Simulation summary

trigonal In5GaP4As2 in P3m1, neutral As_P (site 2 of 4), simulation box of 36 atoms
functional: HSE06 hybrid DFT
calculated maximum bandgap in the neighbourhood of the Fermi energy: 0.952 eV
calculated HOMO-LUMO energy gap ΔE_HL: 0.952 eV

CoZnSn in Ama2, (010) surface, 8.1 Å film
functional: r2SCAN+rVV10
electronic DOS in a window of about ±0.2 eV centered on the Fermi energy: 0.485 states/eV per atom
spin polarisation of the electronic states near the Fermi level: -6.67 %
largest atomic spin magnetic moment: 1.774 μ_B

M'-gadolinium tantalate
functional: PBEsol+SOC
calculated maximum bandgap in the neighbourhood of the Fermi energy: 3.282 eV
calculated HOMO-LUMO energy gap ΔE_HL: 3.282 eV

orthorhombic CaTi2O4 in Cmcm, Fe_Ti, 1 of 12 replaced
functional: r2SCAN meta-GGA
electronic DOS in a window of about ±0.4 eV centered on the Fermi energy: 0.344 states/eV per atom
spin polarisation of the electronic states near the Fermi level: -32.95 %
net μ_spin per cell: 2.006 μ_B
largest atomic spin magnetic moment: 3.389 μ_B

trigonal SrNb2O6 (strontium metaniobate) in P-31m
functional: B1WC
cell volume per atom: 14 Å3/atom
measured: SrNb2O6 (P21/c): volume 13.18 Å³/atom (diffraction)

monoclinic Mg3Y3LuCo2 in Pm
functional: optB88-vdW
remark: doubtful: it includes the strain energy of another functional's geometry
energy of mixing ΔE_mix (reference states: Mg3Y4Co2 and Mg3Lu4Co2, both in space group P2/m): -1.782 meV atom⁻¹

tetragonal HfNbO4 in P-42_1m
functional: DFT (PBEsol)
electronic DOS in a window of about ±0.4 eV centered on the Fermi energy: 0.553 states/eV per atom

trigonal UCu2P2 in P-3m1, (11-20)-oriented surface, film 7.7 angstroms in thickness
functional: DFT-LDA
electron work function: 4.0 eV

trigonal La2SnI2 in P-3m1, neutral V_Sn, relative to the pure elements, supercell of 35 atoms
functional: SevenNet-0+D3(BJ) (machine-learned potential)
remark: doubtful: it relaxed to a cell whose proportions differ from the given one's by over 8%
energy of formation: 2.6 eV

corundum-type titanium(III) oxide, (11-20)-oriented surface, film 10.1 angstroms in thickness
functional: r2SCAN+D3(BJ)
remark: doubtful: the gap is so narrow that the bands may be crossed or inverted
calculated minimum direct band gap: 0.217 eV

cubic potassium tantalate, neutral O_i, simulation box of 40 atoms
functional: HSE06 hybrid DFT
calculated maximum bandgap in the neighbourhood of the Fermi energy: 3.169 eV
calculated HOMO-LUMO energy gap ΔE_HL: 3.169 eV
measured: undoped KTaO3 (perovskite, Pm-3m): band gap 3.6 eV

orthorhombic Ti5Ir6Zn in Immm, (001)-oriented surface, film 6.2 angstroms in thickness
functional: DFT-LDA
electronic DOS in a window of about ±0.2 eV centered on the Fermi energy: 0.952 states/eV per atom

Ca2Pd4Ge3Si in C222, Zr substituting for Ca, 1 in 6
functional: HISS
electronic DOS in a window of about ±0.4 eV centered on the Fermi energy: 0.338 states/eV per atom

trigonal ordered In0.75Al0.25As0.25Sb0.75 in P3m1, Cd_Al, 1 of 4 replaced
functional: DFT-LDA
electronic DOS in a window of about ±0.4 eV centered on the Fermi energy: 0.181 states/eV per atom

Mn3Ir in Pm-3m, (111) surface, 6.2 Å film
functional: HSE06 hybrid DFT
remark: doubtful: the run may have ended in a false, metastable or unconverged electronic or spin state
electronic DOS in a window of about ±0.2 eV centered on the Fermi energy: 0.347 states/eV per atom
spin polarisation of the electronic states near the Fermi level: -21.32 %
largest atomic spin magnetic moment: 3.959 μ_B

AlN in F-43m, Ag substituting for Al, 1 in 27
functional: PET-OMat-S (machine-learned potential)
substitution energy E_sub: 7.5 eV